Task: estimate the DFT (PBEsol) result for Ti7In4 (R-3m) (+1% uniaxial strain along [0001]) (remark: doubtful).
Answer: maximum local spin moment 0.337 Bohr magnetons

Q: What does DFT (PBEsol) give for Ba4Au2SbP (P2/m) (on the lattice of Ba4Au2AsP)?
A: The bulk modulus B is 33 GPa.

Task: estimate the DFT (r2SCAN) result for Cs3NaAu2Sb2 (Pm).
Answer: volume 39.2 Å3/atom

Task: estimate the hybrid DFT (HSE06) result for Ag2GeS2Te (Imm2) (+1.5% shear strain between [001] and [100]).
Answer: ⟨dNN⟩ 2.387 angstrom, shortest Te–X distance (X in the first shell) 2.653 angstrom and longest Te bond length in the first coordination shell 2.851 angstrom

Task: estimate the DFT (LDA) result for BeTe (F4̄3m) (+1.6% (111) biaxial strain, out-of-plane dimension fixed).
Answer: harmonic average of the effective mass of holes over crystal directions 0.293 m₀

Q: What does HSE06+D3 give for MgSc₂S₄ (R3̄m) (in the unit cell of MgAl₂S₄)?
A: The calculated band gap is 2.31 eV.
As measured, unstrained MgSc2S4 (Fd-3m) has a band gap of 3.0 eV (powder, 300 K, optical).

Q: What does r²SCAN+D3(BJ) give for C₄H₁₂Al₂B₁₂Cl₁₂ (P2₁/c) (under 3 GPa)?
A: The volume is 12.8 Å3/atom.
Experiment gives C4H12Al2B12Cl12 (P21/c) at ambient pressure a volume of 15.47 Å³/atom (100 K, diffraction).

Q: What does hybrid DFT (HSE06) give for BaCaMo2O8 (I-4)?
A: The absorption edge at α = 10 μm⁻¹ is 5.476 eV, the reflectance at 589 nm is 11.58 %, the optical constant n at 589 nm is 2.032, the optical extinction coefficient at a wavelength of 589 nm is 0.000, the optical constant n at 193 nm is 2.073 and the optical extinction coefficient at a wavelength of 193 nm is 1.339.